Relaxed structures from a DFT study of interstitial Mo in Sb2S3 (Pnma)

They can include metastable forms and reference structures, such as a clean host or a free molecule. Learned potentials proposed many of the starting structures, and made any amorphous part.

A periodic cell (MoS72Sb48, charge +1, atomic moments summing to 0.9 μB), relaxed in r2SCAN+rVV10:
121
Lattice="0 11.4668 -11.2231 0 -11.4668 -11.2231 -11.522 0 -11.2231" pbc="T T T"
Sb -11.477 3.268 -29.458
Sb -9.542 -1.152 -28.117
S -7.706 1.437 -27.082
S -7.685 -2.297 -26.38
S -11.48 -2.288 -26.32
Sb -9.592 2.543 -25.725
S -9.585 -5.199 -25.543
S -9.616 6.232 -25.486
S -5.743 0.496 -24.485
S -9.667 0.471 -24.317
Sb -5.765 -3.19 -24.126
Sb -9.554 -3.177 -24.001
S -7.666 3.363 -23.558
S -11.514 3.423 -23.525
Sb -3.819 1.22 -23.162
S -11.479 -4.292 -22.77
S -7.619 -4.228 -22.75
S -7.715 7.203 -22.736
Sb -11.344 -10.31 -22.513
Sb -7.731 1.139 -22.502
Sb -9.654 -6.923 -21.78
Sb -9.549 4.518 -21.806
Sb -5.718 4.549 -21.66
S -9.589 -1.45 -21.36
S -9.641 10.067 -21.38
S -5.538 -1.209 -21.254
S -2.144 -1.216 -21.287
S -9.632 -9.226 -20.832
S -5.849 2.149 -20.815
S -9.551 2.227 -20.847
S -1.926 2.164 -20.646
Mo -3.92 0.759 -20.505
Sb -3.855 -2.681 -20.152
Sb -11.515 -2.562 -20.153
Sb -7.709 8.914 -20.181
S -7.726 -6.258 -20.031
S -3.83 -6.232 -20.012
Sb -7.701 -2.46 -19.955
Sb -0.049 -2.383 -20.048
S -7.631 5.128 -19.996
S -11.431 5.205 -20.028
S -3.852 4.976 -19.942
S -7.655 10.95 -18.659
S -7.653 -0.426 -18.55
Sb -3.58 2.763 -18.565
Sb -7.674 -8.241 -18.479
S -3.855 -0.676 -18.531
S -0.027 -0.41 -18.542
Sb -11.45 3.216 -18.489
Sb -7.651 3.104 -18.412
S -9.515 -3.359 -17.999
S -5.75 8.01 -17.894
S -9.662 8.078 -17.944
S -5.786 -3.426 -17.769
S -1.916 -3.409 -17.763
S -5.665 4.024 -17.279
S -5.758 -7.168 -17.242
S -9.485 -7.099 -17.158
S -9.553 4.309 -17.186
Sb -9.694 -1.161 -16.863
Sb -5.727 10.306 -16.945
S -1.49 4.518 -16.816
Sb -5.863 -1.186 -16.716
Sb -1.845 -1.162 -16.695
Sb -3.866 6.908 -16.23
Sb -0.025 -4.557 -16.1
Sb -7.716 6.879 -16.067
S -3.833 -9.942 -15.973
Sb -7.688 -4.576 -16.024
Sb -3.846 -4.553 -16.036
S -11.468 1.463 -15.875
S -7.688 1.436 -15.805
S -3.801 1.391 -15.807
S -0.011 1.448 -15.808
S -3.853 9.136 -15.157
S -7.739 -2.275 -15.082
S -3.842 -2.294 -15.037
Sb -5.786 -8.83 -14.768
Sb -1.889 -8.833 -14.756
Sb -5.72 2.598 -14.702
Sb -9.589 2.581 -14.564
Sb -1.893 2.616 -14.607
S -5.785 6.246 -14.383
S -5.795 -5.202 -14.31
S -1.896 -5.206 -14.333
S -1.909 6.316 -14.339
S -1.918 -10.969 -13.281
S -9.55 0.523 -13.061
S -1.93 0.527 -13.063
S -5.722 0.565 -13.078
Sb -1.927 8.358 -12.889
Sb -9.655 -3.187 -12.8
Sb -5.786 -3.15 -12.757
Sb -1.898 -3.17 -12.777
S -3.816 -7.908 -12.48
S -0.027 -8.073 -12.284
S -7.666 3.46 -12.291
S -3.823 3.479 -12.265
S -3.844 -4.287 -11.574
S -3.839 7.242 -11.598
S -0.079 7.292 -11.511
Sb -0.019 1.127 -11.349
Sb -7.575 1.187 -11.32
Sb -3.814 1.179 -11.348
Sb -5.777 4.574 -10.561
Sb -1.963 -6.933 -10.455
Sb -1.905 4.567 -10.539
S -5.767 -1.454 -10.218
S -1.92 -1.45 -10.218
S -5.76 2.321 -9.539
S -1.896 2.318 -9.517
Sb -3.837 -2.553 -8.964
S -0.05 -6.302 -8.773
S -3.833 -0.533 -7.446
S -0.04 -0.523 -7.411
Sb -3.807 3.181 -7.344
S -1.919 -3.465 -6.625
S -1.873 4.287 -6.033
Sb -1.898 -1.191 -5.627
Sb -0.068 -4.651 -4.838
S 0 -2.22 -3.89

A periodic cell (MoS72Sb48, charge +3, atomic moments summing to 2.5 μB), relaxed in r2SCAN+rVV10:
121
Lattice="0 11.4668 -11.2231 0 -11.4668 -11.2231 -11.522 0 -11.2231" pbc="T T T"
Sb -11.492 -2.476 -31.176
Sb -9.537 -1.147 -28.11
S -7.765 1.451 -27.115
S -11.497 -2.288 -26.311
S -7.706 -2.277 -26.331
Sb -9.616 2.556 -25.757
S -9.603 -5.206 -25.505
S -9.626 6.264 -25.509
S -5.812 0.455 -24.583
S -9.626 0.502 -24.247
Sb -5.763 -3.18 -24.077
Sb -9.585 -3.192 -23.947
S -11.515 3.418 -23.458
S -7.616 3.373 -23.466
Sb -3.841 1.124 -23.333
S -7.635 -4.239 -22.729
S -7.709 7.138 -22.73
Sb -11.433 -10.335 -22.508
Sb -7.779 1.126 -22.491
Sb -9.678 -6.949 -21.774
Sb -9.525 4.511 -21.772
Sb -5.697 4.43 -21.631
S -9.616 -1.48 -21.357
S -9.616 10.003 -21.356
S -5.546 -1.307 -21.332
S -2.116 -1.323 -21.33
S -9.684 -9.249 -20.801
S -9.53 2.213 -20.79
Mo -3.837 0.484 -20.721
S -5.716 2.113 -20.625
S -1.96 2.121 -20.621
Sb -3.851 -2.695 -20.111
Sb -7.681 8.893 -20.143
S -7.77 -6.269 -20.002
S -3.848 -6.227 -19.977
S -7.594 5.103 -19.987
S -11.442 5.197 -20
Sb -7.751 -2.496 -19.926
S -3.842 5.149 -19.881
S -7.666 -0.435 -18.559
S -7.651 10.943 -18.644
Sb -7.75 -8.269 -18.458
S -3.842 -0.624 -18.534
S -0.024 -0.435 -18.545
Sb -11.463 3.194 -18.462
Sb -7.654 3.139 -18.34
Sb -0.03 3.138 -18.333
Sb -3.844 3.184 -18.241
S -9.541 -3.366 -17.996
S -9.671 8.086 -17.959
S -5.792 -3.424 -17.782
S -1.912 -3.428 -17.766
S -5.763 8.022 -17.847
S -5.818 -7.185 -17.234
S -1.88 -7.19 -17.236
S -9.648 -7.142 -17.177
S -9.56 4.32 -17.181
S -5.786 4.32 -17.092
S -1.9 4.316 -17.092
Sb -9.681 -1.137 -16.9
Sb -5.743 10.31 -16.896
Sb -5.868 -1.202 -16.689
Sb -1.826 -1.196 -16.688
Sb -3.864 6.956 -16.206
Sb -0.016 -4.577 -16.054
S -3.849 -9.927 -15.979
Sb -7.674 -4.579 -16.045
Sb -3.844 -4.57 -16.04
Sb -7.694 6.892 -15.998
S -11.451 1.453 -15.898
S -7.674 1.459 -15.767
S -3.842 1.48 -15.764
S -0.017 1.46 -15.761
S -11.508 -2.271 -15.132
S -7.73 -2.282 -15.098
S -3.85 9.165 -15.12
S -3.854 -2.31 -15.044
Sb -5.81 -8.82 -14.792
Sb -1.883 -8.82 -14.791
Sb -9.6 2.558 -14.541
Sb -5.759 2.573 -14.48
Sb -1.934 2.573 -14.472
S -5.805 -5.232 -14.327
S -1.908 -5.231 -14.331
S -5.789 6.265 -14.345
S -1.907 6.258 -14.342
S -1.881 -11.02 -13.372
S -9.589 0.503 -13.035
S -5.748 0.513 -13.011
S -1.943 0.512 -13.008
Sb -1.937 8.283 -12.851
Sb -9.643 -3.193 -12.726
Sb -5.786 -3.21 -12.743
Sb -1.926 -3.213 -12.744
S -3.846 -7.991 -12.539
S -0.069 -8.085 -12.252
S -7.696 3.42 -12.244
S -3.846 3.438 -12.233
S -3.842 7.183 -11.578
S -3.859 -4.352 -11.548
S -0.004 -4.332 -11.51
S -0.062 7.23 -11.496
Sb -7.654 1.142 -11.27
Sb -0.041 1.14 -11.264
Sb -3.847 1.17 -11.244
Sb -5.805 4.573 -10.496
Sb -1.886 4.573 -10.485
Sb -1.985 -7.031 -10.405
S -5.769 -1.475 -10.216
S -1.948 -1.473 -10.219
S -5.787 2.305 -9.492
S -1.911 2.304 -9.482
Sb -3.854 -2.571 -8.945
Sb -0.031 -2.577 -8.927
S -0.089 -6.366 -8.764
S -3.853 -0.53 -7.436
S -0.055 -0.522 -7.429
Sb -3.848 3.175 -7.318
S -1.943 -3.446 -6.632
Sb -1.945 -1.163 -5.674
Sb -0.033 -4.579 -4.771

A periodic cell (MoS72Sb48, charge +5, atomic moments summing to 0.9 μB), relaxed in r2SCAN+rVV10:
121
Lattice="0 11.4668 -11.2231 0 -11.4668 -11.2231 -11.522 0 -11.2231" pbc="T T T"
S -11.502 -0.434 -29.777
Sb -9.51 -1.088 -28.194
S -7.766 1.44 -27.111
S -11.492 -2.266 -26.327
S -7.719 -2.307 -26.271
Sb -9.615 2.536 -25.763
S -9.675 -5.191 -25.502
S -9.551 6.273 -25.498
S -5.83 0.425 -24.554
Sb -5.891 -3.106 -24.228
S -9.646 0.482 -24.248
Sb -9.648 -3.183 -23.9
S -7.617 3.349 -23.445
S -11.514 3.413 -23.443
Sb -3.853 1.077 -23.257
S -7.674 -4.197 -22.76
S -7.639 7.109 -22.702
Sb -11.43 -10.392 -22.543
Sb -7.803 1.08 -22.527
Sb -9.704 -6.983 -21.772
Sb -9.53 4.492 -21.764
Sb -5.69 4.418 -21.623
S -9.659 -1.534 -21.339
S -5.505 -1.221 -21.309
S -2.186 -1.227 -21.307
S -9.567 9.937 -21.329
S -9.699 -9.272 -20.786
S -9.531 2.205 -20.771
Sb -3.849 -2.952 -20.689
S -5.672 2.037 -20.677
S -2.024 2.032 -20.686
Mo -3.849 0.436 -20.48
Sb -7.618 8.855 -20.167
S -7.789 -6.263 -20.001
S -3.856 -6.229 -19.98
S -7.573 5.077 -19.987
S -11.446 5.214 -19.995
Sb -7.826 -2.551 -19.851
S -3.842 5.149 -19.879
Sb -11.41 8.919 -19.854
S -7.604 10.939 -18.666
S -7.711 -0.435 -18.561
Sb -7.746 -8.272 -18.466
Sb -11.478 3.2 -18.468
S -3.85 -0.287 -18.438
Sb -7.646 3.134 -18.313
Sb -0.053 3.132 -18.307
Sb -3.845 3.235 -18.147
S -9.554 -3.359 -18.022
S -9.665 8.105 -18.017
S -5.768 -3.367 -17.799
S -1.934 -3.364 -17.802
S -5.758 8.012 -17.803
S -9.676 -7.164 -17.184
S -5.827 -7.174 -17.218
S -1.887 -7.177 -17.219
S -9.548 4.303 -17.186
S -5.805 4.359 -17.053
Sb -9.693 -1.082 -16.978
S -1.887 4.358 -17.048
Sb -5.739 10.316 -16.884
Sb -5.922 -1.23 -16.582
Sb -1.761 -1.22 -16.6
Sb -3.85 6.967 -16.239
Sb -7.615 -4.589 -16.054
Sb -0.071 -4.585 -16.053
Sb -3.843 -4.53 -16.115
S -3.857 -9.936 -15.964
Sb -11.52 -4.617 -15.93
S -11.464 1.444 -15.893
Sb -7.713 6.855 -15.942
S -0.024 1.449 -15.759
S -7.682 1.451 -15.765
S -3.849 1.527 -15.745
S -11.497 -2.306 -15.051
S -7.726 -2.273 -15.096
S -3.85 -2.268 -15.069
S -3.849 9.147 -15.079
Sb -1.9 -8.836 -14.758
Sb -5.81 -8.843 -14.749
Sb -9.615 2.54 -14.541
S -5.769 -5.199 -14.355
S -1.927 -5.2 -14.354
Sb -5.778 2.577 -14.437
Sb -1.93 2.578 -14.43
S -1.895 6.248 -14.311
S -5.807 6.256 -14.321
S -1.884 -11.04 -13.339
S -9.583 0.478 -13.038
S -5.757 0.51 -13
S -1.946 0.512 -12.993
Sb -1.812 8.361 -13.003
Sb -9.578 -3.191 -12.679
Sb -5.754 -3.207 -12.715
Sb -1.943 -3.209 -12.715
S -3.853 -8.042 -12.535
S -0.088 -8.125 -12.24
S -7.713 3.406 -12.227
S -3.852 3.444 -12.245
S -3.846 7.228 -11.657
S -3.847 -4.379 -11.539
S -0.059 -4.358 -11.478
S -0.031 7.274 -11.528
Sb -3.859 1.178 -11.251
Sb -7.669 1.137 -11.234
Sb -0.048 1.145 -11.225
Sb -5.828 4.569 -10.487
Sb -1.881 4.574 -10.482
Sb -2.014 -7.053 -10.402
S -5.729 -1.464 -10.211
S -1.971 -1.465 -10.21
S -5.801 2.305 -9.485
S -1.912 2.31 -9.478
Sb -3.85 -2.581 -8.928
Sb -0.079 -2.612 -8.942
S -0.127 -6.399 -8.768
S -3.848 -0.54 -7.406
S -0.089 -0.532 -7.439
Sb -3.855 3.193 -7.28
S -1.938 -3.455 -6.584
Sb -1.948 -1.159 -5.654

A periodic cell (MoS72Sb48, charge +4, atomic moments summing to 1.7 μB), relaxed in r2SCAN+rVV10:
121
Lattice="0 11.4668 -11.2231 0 -11.4668 -11.2231 -11.522 0 -11.2231" pbc="T T T"
S -11.425 -0.64 -29.801
Sb -11.426 3.153 -29.619
Sb -9.547 -1.272 -28.161
S -11.446 1.383 -27.067
S -7.656 1.374 -27.005
S -11.464 -2.35 -26.315
S -7.704 -2.281 -26.028
Sb -9.573 2.519 -25.798
S -9.6 6.254 -25.563
S -9.669 -5.277 -25.223
S -9.586 0.521 -24.199
S -5.743 0.54 -24.196
Sb -9.652 -3.081 -23.793
Sb -5.741 -3.086 -23.802
S -7.677 3.462 -23.471
S -7.702 7.252 -22.817
S -7.691 -4.188 -22.603
Sb -11.448 1.176 -22.457
Sb -7.679 1.199 -22.462
Sb -3.926 1.191 -22.464
Sb -9.674 4.521 -21.878
Sb -5.63 4.587 -21.86
Sb -9.574 -6.883 -21.673
S -9.649 10.08 -21.51
S -1.87 -1.41 -21.376
S -9.659 -1.44 -21.343
S -5.715 -1.44 -21.335
S -9.607 2.321 -20.757
S -5.745 2.365 -20.764
S -9.567 -9.172 -20.729
S -1.993 2.39 -20.512
Sb -7.693 8.926 -20.402
Sb -11.491 8.88 -20.255
Sb -3.787 -2.527 -20.094
S -7.673 5.271 -20.073
Sb -7.684 -2.538 -20.037
S -3.849 5.325 -19.975
S -11.44 -6.254 -19.913
S -7.65 -6.252 -19.93
S -3.89 -6.256 -19.924
Sb -3.686 3.211 -18.686
S -7.714 10.882 -18.703
S -7.7 -0.483 -18.588
S -3.757 -0.516 -18.562
Sb -7.653 -8.291 -18.406
Mo -7.742 6.199 -17.998
S -5.847 7.818 -17.985
S -9.634 -3.421 -17.863
S -5.752 -3.398 -17.857
Sb -7.699 2.845 -17.935
S -9.546 7.815 -17.866
S -1.855 -3.504 -17.768
S -9.471 4.45 -17.268
S -1.941 -7.203 -17.215
S -1.856 4.233 -17.224
S -9.538 -7.175 -17.125
S -5.766 -7.177 -17.116
S -6.101 4.539 -17.142
Sb -5.867 10.145 -16.981
Sb -9.671 -1.154 -16.865
Sb -1.847 -1.215 -16.783
Sb -5.719 -1.139 -16.847
Sb -11.507 -4.584 -16.099
Sb -3.88 -4.572 -16.088
Sb -7.696 -4.541 -16.085
Sb -3.761 6.85 -16.076
Sb -0.126 -4.614 -16.021
S -3.87 -10.079 -15.833
S -11.515 1.53 -15.841
S -3.85 1.566 -15.809
S -7.745 1.494 -15.743
Sb -7.707 6.845 -15.297
S -7.693 -2.273 -15.094
S -3.841 -2.291 -15.112
S -3.937 9.099 -15.122
Sb -5.757 -8.929 -14.596
Sb -1.951 -8.924 -14.622
Sb -1.868 2.54 -14.625
Sb -9.689 2.599 -14.424
S -5.789 -5.208 -14.334
S -1.975 -5.218 -14.298
Sb -5.642 2.626 -14.319
S -1.92 6.232 -14.33
S -5.729 6.194 -14.02
S -1.947 -10.934 -13.062
S -1.861 0.52 -13.072
S -9.642 0.528 -13.032
S -5.742 0.505 -13.031
Sb -9.628 -3.147 -12.895
Sb -5.783 -3.145 -12.894
Sb -1.939 -3.159 -12.776
Sb -1.945 8.281 -12.814
S -7.682 3.42 -12.258
S -3.828 3.408 -12.346
S -3.788 -7.991 -12.207
S -0.051 -8.01 -12.213
S -0.002 3.463 -12.223
S -3.869 -4.265 -11.571
S -0.015 7.191 -11.586
S -0.09 -4.281 -11.452
S -3.789 7.188 -11.458
Sb -0.015 -10.351 -11.421
Sb -3.794 1.11 -11.42
Sb -7.662 1.249 -11.088
Sb -5.769 4.583 -10.457
Sb -1.839 -6.835 -10.415
Sb -1.944 4.612 -10.409
S -5.745 -1.394 -10.266
S -1.98 -1.413 -10.17
S -5.753 2.283 -9.534
S -1.875 2.35 -9.393
Sb -3.882 -2.606 -9.025
Sb -0.062 -2.529 -8.881
S -0.022 5.295 -8.786
S -3.96 -0.643 -7.366
Sb -0.08 3.216 -7.407
S -0.109 -0.524 -7.348
Sb -3.873 3.166 -7.182
S -2.011 -3.519 -6.566
Sb -2.033 -1.227 -5.574
S -0.038 -2.313 -3.892

A periodic cell (MoS36Sb24, charge +4, atomic moments summing to 1.6 μB), relaxed in r2SCAN+rVV10:
61
Lattice="0 0 -11.2231 0 -11.4668 0 -11.522 0 0" pbc="T T T"
Sb -7.73 -10.187 -11.048
Sb -9.659 -6.893 -10.544
Sb -5.816 -6.893 -10.535
Sb -1.975 -6.824 -10.423
S -9.585 -1.468 -10.211
S -5.73 -1.475 -10.17
S -1.872 -1.405 -10.061
S -1.972 -9.324 -9.664
S -9.626 -9.164 -9.481
S -5.809 -9.191 -9.511
Sb -7.644 -2.571 -8.954
Sb -11.472 -2.57 -8.913
Sb -3.814 -2.567 -8.862
S -0.106 -6.329 -8.756
S -7.703 -6.221 -8.782
S -3.825 -6.358 -8.733
Sb -7.679 -8.251 -7.373
S -7.664 -0.504 -7.44
S -11.382 -0.537 -7.303
S -3.838 -0.518 -7.337
Sb -0.053 -8.294 -7.063
Sb -3.828 -8.308 -7.045
S -1.87 -3.423 -6.559
S -9.473 -3.495 -6.496
S -5.776 -3.468 -6.548
S -9.614 -7.17 -5.972
S -5.768 -7.174 -5.966
S -1.934 -7.116 -5.872
Sb -9.552 -1.178 -5.769
Sb -5.659 -1.158 -5.747
Sb -1.87 -1.244 -5.417
Sb -7.68 -4.743 -4.823
Sb -11.52 -4.561 -4.805
Sb -3.805 -4.556 -4.824
S -7.753 -9.851 -4.674
S -0.067 -9.904 -4.594
S -3.866 -9.939 -4.547
S -3.818 -2.26 -3.856
S -11.479 -2.277 -3.834
S -7.423 -2.547 -3.56
Sb -9.751 -8.697 -3.388
Mo -7.843 -0.3 -3.358
Sb -5.709 -8.769 -3.289
Sb -1.972 -8.82 -3.271
S -5.666 -5.287 -3.052
S -9.585 -5.245 -3.054
S -1.885 -5.196 -3.059
S -6.069 -11.044 -2.037
S -9.519 -10.949 -2.025
S -1.931 -10.951 -1.811
Sb -1.865 -3.206 -1.534
Sb -5.63 -3.302 -1.444
Sb -9.567 -3.245 -1.446
S -11.477 -8.083 -1.097
S -3.982 -8.135 -1.145
S -7.717 -8.007 -0.992
S -3.671 -4.363 -0.173
S -11.498 -4.317 -0.223
S -7.614 -4.34 -0.235
Sb -3.753 -10.322 -0.034
Sb -0.144 -10.291 -0.014

A periodic cell (MoS36Sb24, charge +4, atomic moments summing to 1.6 μB), relaxed in r2SCAN+rVV10:
61
Lattice="0 0 -11.2231 0 -11.4668 0 -11.522 0 0" pbc="T T T"
Sb -11.512 -10.162 -11.189
Sb -3.803 -10.158 -11.19
Sb -1.881 -6.866 -10.534
S -9.596 -1.467 -10.306
S -5.772 -1.496 -10.302
S -1.926 -1.361 -10.344
Sb -9.657 -6.75 -10.121
Sb -5.623 -6.746 -10.123
S -1.892 -9.107 -9.488
S -9.59 -9.066 -9.317
S -5.683 -9.054 -9.284
Sb -3.802 -2.578 -9.18
Sb -0.022 -2.562 -9.192
Sb -7.688 -2.517 -8.916
S -3.717 -6.165 -8.532
S -0.046 -6.166 -8.542
S -7.653 -6.147 -8.457
S -3.771 -0.587 -7.471
S -0.038 -0.602 -7.477
S -7.683 -0.515 -7.474
Sb -7.643 -8.363 -7.229
Sb -11.508 -8.276 -7.127
Sb -3.778 -8.278 -7.136
S -9.607 -3.426 -6.778
S -5.739 -3.408 -6.806
S -1.9 -3.526 -6.584
S -9.566 -7.278 -5.837
S -5.712 -7.279 -5.84
S -1.857 -7.136 -5.796
Sb -1.914 -1.09 -5.823
Sb -9.588 -1.161 -5.683
Sb -5.75 -1.158 -5.685
Sb -7.678 -4.452 -5.422
Sb -3.706 -4.587 -5.025
Sb -0.143 -4.616 -4.991
S -7.689 -10.151 -4.66
S -3.828 -10.002 -4.479
S -0.013 -9.999 -4.48
S -7.666 -2.347 -4.096
S -11.393 -2.384 -3.886
S -3.944 -2.37 -3.93
Sb -9.541 -8.905 -3.502
Sb -5.819 -8.91 -3.507
Sb -1.914 -8.802 -3.182
S -1.925 -5.149 -3.186
S -9.495 -5.26 -3.11
S -5.763 -5.255 -3.062
Mo -7.634 -6.243 -2.2
S -9.536 -10.856 -1.776
S -5.783 -10.847 -1.78
S -1.897 -10.839 -1.691
Sb -9.658 -3.097 -1.729
Sb -5.663 -3.102 -1.659
Sb -1.893 -3.029 -1.731
S -11.46 -7.898 -0.955
S -3.848 -7.886 -0.945
S -7.628 -7.9 -0.623
S -7.643 -4.51 -0.572
S -0.014 -4.189 -0.459
S -3.763 -4.187 -0.414
Sb -7.667 -10.414 -0.158

A periodic cell (MoS36Sb24), relaxed in r2SCAN+rVV10 with forces of up to 0.16 eV/Å left:
61
Lattice="0 0 -11.2231 0 -11.4668 0 -11.522 0 0" pbc="T T T"
Sb -9.599 -6.906 -10.514
Sb -5.619 -6.479 -10.511
Sb -2.04 -6.517 -10.534
Mo -3.865 -8.694 -10.424
S -9.62 -1.406 -10.155
S -5.82 -1.54 -10.124
S -1.899 -1.545 -10.124
S -9.612 -9.191 -9.525
S -5.7 -9.477 -9.289
S -2.005 -9.484 -9.33
Sb -11.492 -2.58 -8.86
Sb -7.745 -2.576 -8.877
S -7.594 -6.337 -8.78
S -0.099 -6.337 -8.79
Sb -3.856 -2.612 -8.827
S -3.829 -6.206 -8.637
S -11.509 -0.536 -7.373
S -7.706 -0.545 -7.37
S -3.85 -0.542 -7.378
Sb -7.612 -8.322 -7.204
Sb -0.025 -8.306 -7.158
Sb -3.812 -8.328 -6.929
S -5.762 -3.421 -6.597
S -1.914 -3.412 -6.609
S -9.591 -3.429 -6.535
S -9.601 -7.133 -6.018
S -5.763 -7.127 -5.908
S -1.877 -7.114 -5.878
Sb -9.607 -1.123 -5.592
Sb -5.775 -1.146 -5.632
Sb -1.92 -1.15 -5.628
Sb -11.492 -4.531 -4.806
Sb -7.684 -4.526 -4.823
Sb -3.826 -4.521 -4.776
S -11.497 -9.987 -4.587
S -7.743 -10.007 -4.582
S -3.869 -9.901 -4.558
S -7.658 -2.254 -3.856
S -3.834 -2.238 -3.86
S -0.024 -2.248 -3.862
Sb -9.618 -8.861 -3.427
Sb -5.766 -8.822 -3.202
Sb -1.974 -8.823 -3.186
S -9.593 -5.128 -3.072
S -5.752 -5.139 -3.067
S -1.894 -5.14 -3.056
S -5.848 -11.007 -1.935
S -1.866 -11.011 -1.931
S -9.607 -10.834 -1.735
Sb -9.583 -3.06 -1.567
S -3.856 -7.865 -1.454
Sb -5.767 -3.109 -1.541
Sb -1.861 -3.108 -1.528
S -7.572 -7.963 -0.923
S -0.128 -7.973 -0.943
Sb -3.868 -11.172 -0.378
S -11.448 -4.22 -0.314
S -7.699 -4.235 -0.332
S -3.813 -4.23 -0.293
Sb -7.702 -10.246 -0.001
Sb -0.029 -10.245 0

A periodic cell (MoS36Sb24, charge -2, atomic moments summing to 1.7 μB), relaxed in r2SCAN+rVV10 with forces of up to 0.12 eV/Å left:
61
Lattice="0 0 -11.2231 0 -11.4668 0 -11.522 0 0" pbc="T T T"
Sb -7.627 -10.224 -11.221
Sb -3.978 -10.234 -11.191
Sb -9.492 -6.807 -10.311
Sb -2.059 -6.806 -10.254
Sb -5.774 -6.514 -10.332
S -5.801 -1.561 -10.275
S -9.646 -1.428 -10.241
S -1.973 -1.447 -10.238
S -9.685 -9.114 -9.543
S -1.874 -9.087 -9.442
S -5.821 -9.74 -9.313
Sb -7.757 -2.655 -9.059
Sb -3.856 -2.682 -9.045
Sb -0.043 -2.559 -8.98
S -11.499 -6.159 -8.604
S -7.613 -6.194 -8.555
S -4 -6.142 -8.533
Mo -5.78 -7.865 -7.895
S -7.674 -0.651 -7.478
S -3.901 -0.658 -7.488
S -0.03 -0.493 -7.498
Sb -11.501 -8.193 -7.066
Sb -3.371 -9.124 -6.857
Sb -8.159 -9.1 -6.832
S -5.776 -3.503 -6.651
S -9.631 -3.414 -6.72
S -1.937 -3.41 -6.734
S -1.994 -7.168 -5.977
S -9.512 -7.151 -5.911
Sb -9.611 -1.144 -5.756
Sb -1.962 -1.119 -5.785
S -5.784 -6.947 -5.617
Sb -5.783 -1.237 -5.634
Sb -7.675 -4.613 -4.943
Sb -3.909 -4.596 -4.948
Sb -0.032 -4.524 -4.937
S -7.627 -9.908 -4.467
S -3.996 -9.914 -4.523
S -0.065 -9.823 -4.507
S -7.717 -2.252 -3.955
S -3.858 -2.249 -3.961
S -0.021 -2.245 -4.008
Sb -5.79 -8.434 -3.474
Sb -9.705 -8.756 -3.153
S -9.652 -5.146 -3.158
S -1.894 -5.14 -3.164
Sb -1.936 -8.784 -3.131
S -5.783 -5.075 -3.144
S -9.65 -10.856 -1.831
S -1.974 -10.874 -1.816
S -5.767 -10.732 -1.758
Sb -9.647 -3.094 -1.692
Sb -1.877 -3.102 -1.669
Sb -5.758 -3.008 -1.652
S -0.057 -7.949 -1.131
S -7.682 -7.909 -0.858
S -3.879 -7.901 -0.785
S -7.712 -4.182 -0.46
S -3.801 -4.204 -0.47
S -11.519 -4.237 -0.388
Sb -0.021 -10.196 -0.076
